DFT results

HSE06+D3 predicts that ordered Ga0.625Al0.375Se0.625S0.375 (No. 156) (under uniaxial strain of +1.5% in the [1-100] direction, other dimensions fixed) has a calculated band gap of 1.85 eV.
PBEsol+SOC gives Mn2CoPd9 (P4/mmm) a calculated band gap of 0.00 eV.
DFT-HSE06 gives Cs2UO4 (I4/mmm) (+2.25% biaxial strain in the (001) plane, other dimensions held) a calculated band gap of 3.66 eV.
DFT-r2SCAN predicts that Cd6ZnTe7 (No. 160) has a calculated band gap of 1.12 eV.
DFT-HSE06 gives CrAsSiO (No. 59) (spiral order, spins rotating in 90° steps) a calculated band gap of 0.00 eV.
rVV10 gives ordered GaSbSe1.5Te1.5 (No. 10) a calculated band gap of 0.00 eV.
r²SCAN+D3(BJ) predicts that Mo2SSe3 (P3m1) has a calculated band gap of 0.85 eV.
DFT-HSE06 gives ScZr2NbC4 (No. 74) a calculated band gap of 0.00 eV.
HSEsol predicts that HfRh (Pmma) has a calculated band gap of 0.00 eV. Measurements on HfRh (phase not stated) find a band gap of 0 eV (a metal, no gap).
DFT-r2SCAN gives Sn4Cd4SeSTe6 (P-1) a calculated band gap of 0.00 eV.
DFT-HSE06 predicts that Cr3Si-type Mo3Al has a calculated band gap of 0.00 eV. Experiment gives Mo3Al (Pm-3n) a band gap of 0 eV (a metal, no gap).
DFT-HSE06 gives LaPdIn2Si (No. 107) (+5.4% shear deformation between [001] and [100]) a calculated band gap of 0.00 eV.
vdW-DF-cx gives Mg3LaZr2 (P4/mmm) a calculated band gap of 0.00 eV.
HSE03 gives TaPt3Se8 (No. 12) a calculated band gap of 0.00 eV.
WC predicts that ordered MnSe0.5Te0.5 (No. 156) (with the lattice vectors of Cd2SeTe) has a calculated band gap of 0.00 eV. Experiment gives MnSe0.5Te0.5 (alloy, P63mc) a band gap of 2.7 eV (film, UV-visible optical transmission).
WC predicts that Ag2Cu2TiS4 (No. 121) has a calculated band gap of 1.53 eV.
DFT (LDA) gives C10H6P4O4 (No. 69) a calculated band gap of 0.28 eV.
DFT-PBEsol gives ordered ZrFe4Si0.5Ge1.5 (No. 38) (FM ordering) a calculated band gap of 0.00 eV.
DFT-PBEsol predicts that ScAl5As5Se (No. 1) has a calculated band gap of 0.00 eV.
LDA (VWN) gives Sn2GeSe6 (No. 164) (remark: doubtful: the gap is so narrow that the bands may be crossed or inverted) a calculated band gap of 0.04 eV.
DFT-HSE06 gives NiMoH6 (R-3m) a calculated band gap of 0.00 eV.
DFT-HSE06 predicts that Cs2SrCdSb2 (P-4m2) has a calculated band gap of 1.16 eV.
evGW0@r²SCAN predicts that Ag7Zr6F31 (R-3) (+0.5% uniaxial strain along [11-20]) has a calculated band gap of 6.29 eV.
DFT-HSE06 gives Co4AgFe (No. 25) a calculated band gap of 0.00 eV.